DFT results

| compound | symmetry | system | theory | remark | net moment [μB/atom] | measured |
|---|---|---|---|---|---|---|
| FeBi2ScO6 | R3 | +1.5% uniaxial strain along [0001] | PBEsol | not the ground state | 0.5 | - |
| alpha-elemental iron | - | - | PBEsol | - | 2.2 | saturation moment per atom 2.2 μB (bulk) |
| TaRuBa2O6 | Fm-3m | - | LDA | - | 0.1 | - |
| ZnMnS2 | Cm | +1% biaxial strain in the (001) plane, other dimensions held | PBEsol | - | 0.0 | - |
| HfMnSi2 | Pmn21 | - | PW91 | - | 0.3 | - |
| lanthanum cobalt manganese oxide (La2CoMnO6) | Fm-3m | - | LDA | - | 0.4 | La2CoMnO6 (P21/c): saturation moment per atom 0.568 μB (powder, 5 K, vibrating-sample magnetometry at 5 T) |
| Fe2Mo | P63/mmc | - | PBEsol | doubtful | 0.4 | - |
| Mn3OF5 | P-1 | +4.5% biaxial strain in the (001) plane | PBEsol | not the ground state | 1.6 | - |
| NaEuGa6 | P4/mmm | - | PBE | - | 0.9 | - |
| Bi2FeGaO6 | R3 | - | PBE+U | - | 0.5 | - |
| NiCo2Fe3 | P-3m1 | - | PBEsol | - | 2.0 | - |
| Mn2P2S3Te3 | - | sheet, +1% biaxial strain in its plane | PBE | - | 0.9 | - |